Calculated properties

Crystal, Space group, Case, Theory, Result, experimental value
Cs2Sr3Ti4O11(OH)2, Fmm2, -, r2SCAN+rVV10, total magnetic moment per atom 0.0 μB per atom, -
Sr2La2Cu3O10, I4/mmm, -, r2SCAN meta-GGA, calculated E_gap 0.0 eV, -
PrClF₂, "R3̄m, #166", -, r2SCAN+rVV10, ρ 4.91 g cm⁻³, -
AgMo7Te3Se11, R3, -, r2SCAN+rVV10, bulk modulus B0 39 GPa, -
CsPtGa2, R-3m, -, r2SCAN+rVV10, volume 27 Å³ per atom, -
cesium monoantimonide (CsSb), "Cmcm, #63", (010) facet, r2SCAN+rVV10, surface energy per unit area 0.2 J/m², -
Na₂Ra₃HgAs₂S₂, "P3̄m1, #164", -, HSE06 hybrid DFT, calculated direct gap Eg^dir 1.74 eV; calculated energy gap including spin-orbit interaction 1.50 eV, -
brannerite-type zinc metavanadate, -, -, r2SCAN+U+rVV10, volume 11 Å³ per atom, ZnV2O6 (C2): volume = 11.07 Å³/atom (diffraction)
PbCdRu₂O₇, "Imma, #74", neutral vacant O site, r2SCAN meta-GGA, ΔM_tot per vacancy 0.00 μB, -
YHfGe, "P4/nmm, #129", -, r2SCAN meta-GGA, bulk modulus B0 92 GPa, -
In4Te3Se, P2/c, -, r2SCAN+rVV10, bulk modulus B0 52 GPa, -
HfGe2MoTe3O2F16, C2, -, r2SCAN+rVV10, formation enthalpy -2.5 eV atom⁻¹, -
NaLaSe2, R-3m, -, DD-r2SCANH with spin-orbit coupling, calculated E_gap 3.3 eV, -
ZnRe2N4, Pnnm, -, HSE06 hybrid DFT, calculated E_gap 1.0 eV, -
La₃Th₂Ti₂N₈, "C2/m, #12", -, r2SCAN meta-GGA, total magnetic moment per atom 0.0 μB per atom, -
MgHfAs₂, "Pnnm, #58", (010) facet, r2SCAN meta-GGA, surface energy per unit area 1.0 J/m², -
Os₄AlSi₃, "Im3̄m, #229", -, r2SCAN meta-GGA, formation enthalpy -0.4 eV atom⁻¹, -
Y2NiCuC2, I4/mmm, -, DFT (PBEsol), volume 15 Å³ per atom, -
BiCuO₂, "C2/c, #15", -, a fit to the RPA's screening (on r2SCAN's bands), range-separation parameter 1.24 Å⁻¹, -
MoAs₂₃Te₂₄Se₂₄, "P1, #1", -, r2SCAN+rVV10, site magnetic moment (max.) 1.94 μB; spontaneous magnetization 0.00 T; ferromagnetic stabilization energy relative to the lowest competing magnetic order -3 meV per magnetic atom, -
La12AuNb3O28, Pm, -, HSE06 hybrid DFT, calculated energy gap including spin-orbit interaction 2.80 eV; ρ 6.52 g cm⁻³; energy relative to competing phases 33 meV atom⁻¹, -
potassium trichlorostannate (KSnCl₃), "Pna2₁, #33", -, r2SCAN+rVV10, bulk modulus B0 12 GPa, -
NaY₄S₅, "Immm, #71", spin-restricted, r2SCAN meta-GGA, formation enthalpy -2.2 eV atom⁻¹, -
Lu₂BiSc(BO₃)₄, "P1, #1", -, r2SCAN meta-GGA, ρ 5.98 g cm⁻³; energy relative to competing phases 22 meV atom⁻¹; atomisation energy per atom 6.65 eV atom⁻¹, -
Ca₃Mg₂As₂Te₂, "P3̄m1, #164", neutral vacant Te site, r2SCAN+rVV10, ΔM_tot per vacancy 0.00 μB, -
YSn₄Te₂, "P3̄m1, #164", -, DFT (PBEsol), total magnetic moment per atom 0.0 μB per atom, -
ZnV₂Si₂₁O₄₈, "C2, #5", -, r2SCAN+rVV10, self-trapping energy of the hole polaron 0.90 eV; hole polaron level above the VBM 1.92 eV, -
Ac3MnSi5, P-62m, -, r2SCAN meta-GGA, ρ 6.79 g cm⁻³; energy relative to competing phases 10 meV atom⁻¹; atomisation energy per atom 4.74 eV atom⁻¹; total density of states (TDOS) at EF 0.41 per eV per atom, -
ZnMnN₂, "P3m1, #156", -, r2SCAN meta-GGA, ρ 6.23 g cm⁻³; energy relative to competing phases 22 meV atom⁻¹; atomisation energy per atom 3.85 eV atom⁻¹, -
orthorhombic zinc germanium nitride, "Pna2₁, #33", -, G₀W₀@r2SCAN (with r2SCAN's spin-orbit coupling added), calculated minimum direct band gap (G0W0+SOC) 3.45 eV; smallest vertical gap minus band gap by single-shot GW including spin-orbit effects 0.00 eV, -
NiRh₂Pt₂, "I4/mmm, #139", (107) facet, r2SCAN meta-GGA, surface energy per unit area 2.1 J/m², -
HgMo₄S₈, "Cmc2₁, #36", -, r2SCAN meta-GGA, volume 25 Å³ per atom, -